First-principles data

formula & space group & case & functional & remark & result & lab value \\
\hline
Pb$_2$F$_2$ClBr & No. 99 & uniaxial strain ε = -1.5% along [100] & DFT-HSE06 & - & computed energy gap 4.07 eV & - \\
TaNbCN & P4/mmm & - & PET-OMat-S (machine-learned potential) & without LO-TO splitting & highest Γ-point phonon frequency 556 cm-1 & - \\
AgAl & No. 187 & uniaxial strain ε = +2.4% along [0001] & DFT-PBE & - & average strain perpendicular to the loading direction -0.679 % & - \\
AgAlO$_2$ (silver aluminium oxide) & No. 33 & -1.2% equibiaxial strain in (010) & HSE06@PBE & - & computed energy gap 2.33 eV & unstrained AgAlO2 (Pna21): band gap 2.83 eV \\
NbCrN2 & P3m1 & - & PET-OMat-S (machine-learned potential) & without LO-TO splitting & highest Γ-point phonon frequency 558 cm-1 & - \\
CuSe (cupric selenide) & - & freestanding sheet & SevenNet-l3i5 (machine-learned potential) & - & E$_f$ -0.09 eV atom⁻¹ & - \\
HfZrTi$_2$O$_8$ & No. 82 & -1.2% equibiaxial strain in (001) & DFT-PBE & - & length of lattice vector a 4.927 Å; c lattice constant 10.63 Å; crystallographic density D$_x$ 6.350 g/cm3; average nearest-neighbor distance 1.897 Å; minimum first-shell coordination distance d$_{min}$ of O 1.849 Å; maximum first-shell bond length around oxygen 1.852 Å & - \\
K$_2$SeBr$_6$ (potassium hexabromoselenate(IV)) & No. 225 & at 1 gigapascals & DFT-r2SCAN & - & length of lattice vector a 10.30 Å; crystallographic density D$_x$ 3.866 g/cm3; average nearest-neighbor distance 2.804 Å; minimum first-shell coordination distance d$_{min}$ of Se 2.565 Å; maximum first-shell bond length around selenium 2.565 Å; volumetric strain -5.110 % & K2SeBr6 (K2PtCl6 type (J1_1), Fm-3m) at ambient pressure: a = 10.38 Å \\